DFT results

CsGdZnSe3 (Cmcm) by r²SCAN+rVV10 -> net magnetic moment μ 0.00 Bohr magnetons per atom
FeAlF6 (#148) by r²SCAN+U -> net magnetic moment μ 0.00 Bohr magnetons per atom
RbCoF3 (Pm-3m) by r²SCAN+U -> net magnetic moment μ 0.00 Bohr magnetons per atom
ZnFeIrO6 (#163) by r²SCAN+U -> net magnetic moment μ 0.00 Bohr magnetons per atom
NaFe(SeO4)2 (#12) by r²SCAN+U -> net magnetic moment μ 0.00 Bohr magnetons per atom
SrCuF5 (#15) by DFT-r2SCAN -> net magnetic moment μ 0.00 Bohr magnetons per atom
Cu6SnO8 (#225) by DFT-r2SCAN -> net magnetic moment μ 0.00 Bohr magnetons per atom
Gd3InO6 (R-3) by DFT-r2SCAN -> net magnetic moment μ 0.00 Bohr magnetons per atom
CaLaFeTiO6 (#7) by r²SCAN+U -> net magnetic moment μ 0.00 Bohr magnetons per atom
bcc Fe by DFT-r2SCAN -> net magnetic moment μ 2.65 Bohr magnetons per atom; vs expt.: saturation moment per atom 2.22 μB (magnetization)
CdCl2-type NiI2 by r²SCAN+U+rVV10 -> net magnetic moment μ 0.00 Bohr magnetons per atom
EuCl2 (Pnma) by r²SCAN+rVV10 -> net magnetic moment μ 2.33 Bohr magnetons per atom
Mg2NiO3 (P-3m1) by r²SCAN+U -> net magnetic moment μ 0.33 Bohr magnetons per atom
Ba6Fe8S15 (I4/m) by DFT-r2SCAN -> net magnetic moment μ 0.00 Bohr magnetons per atom
SnNb3(PO4)6 (R3) by DFT-r2SCAN -> net magnetic moment μ 0.03 Bohr magnetons per atom
Ba3ZrNb2O9 (#164) by DFT-r2SCAN -> net magnetic moment μ 0.03 Bohr magnetons per atom